tI16-B$_2$CO, P = 5 GPa by DFT (LDA) -> V/N 6.1 Å3/atom
ZrPbO4 (I-4m2) by DFT (r2SCAN) -> V/N 15.2 Å3/atom
solid hydrogen peroxide (HO) (#92), P = 6 GPa by MACE-MPA-0+D3(BJ) (machine-learned potential) -> V/N 6.9 Å3/atom [measured: HO (P41212) at ambient pressure: volume 8.24 Å³/atom (diffraction)]
Rb$_2$NbSeBr$_3$Cl$_2$ (#42) by r2SCAN+D3(BJ)-ATM -> V/N 30.8 Å3/atom
AgBC4N4 (P-43m) by DFT (PBEsol) -> V/N 18.4 Å3/atom
BiSc₂NaO₆ (R3) by TM -> V/N 12.9 Å3/atom
Rb2Li2ThO4 (C2/m) by DFT (PBEsol) -> V/N 16.9 Å3/atom
Ba$_3$Al$_2$MoO$_9$ (#164), P = 4 GPa by DFT (r2SCAN) -> V/N 12.1 Å3/atom
LiTaRuSn (F-43m) by DFT (r2SCAN) -> V/N 15.6 Å3/atom
Mo$_2$P$_3$ (#187), ε$_{biax}$ = +2.25% in the (0001) plane by HISS -> V/N 15.5 Å3/atom
InAl$_7$N$_5$P$_3$ (#6) by HSEsol -> V/N 14.0 Å3/atom
KNa$_2$P (#59), ε$_{biax}$ = +1.5% in the (001) plane by WC -> V/N 28.1 Å3/atom
NaAgPtF$_6$ (#149) by M06-SX -> V/N 14.9 Å3/atom
In$_3$GaP$_3$As (#6), ε$_{biax}$ = -1.5% in the (001) plane by DFT (PBEsol) -> V/N 24.1 Å3/atom
wurtzite BeTe (P63mc), +1.5% biaxial strain in the (11-20) plane by DFT (PBEsol) -> V/N 22.6 Å3/atom
NaLiCoSnO$_4$ (#10) by DFT (PBEsol) -> V/N 10.8 Å3/atom
Ti2Ga (P63/mmc) by rMS-RPBEl -> V/N 16.2 Å3/atom [measured: volume 16.15 Å³/atom (diffraction)]
TaAg (#12) by PET-OMat-S (machine-learned potential) -> V/N 17.6 Å3/atom
HfRuP (#189) by PET-OMat-S (machine-learned potential) -> V/N 15.1 Å3/atom
PoGa$_2$Se$_4$ (#87) by DFT (LDA) -> V/N 25.3 Å3/atom
SnSi$_3$ (#59) by hybrid DFT (HSE06) -> V/N 23.3 Å3/atom
Ti$_2$SnN (#166) by LAK -> V/N 15.2 Å3/atom
TiSiO$_4$ (#65) by DFT (PBEsol) -> V/N 9.1 Å3/atom
In2TeSSe (Cc) by DFT (r2SCAN) -> V/N 35.4 Å3/atom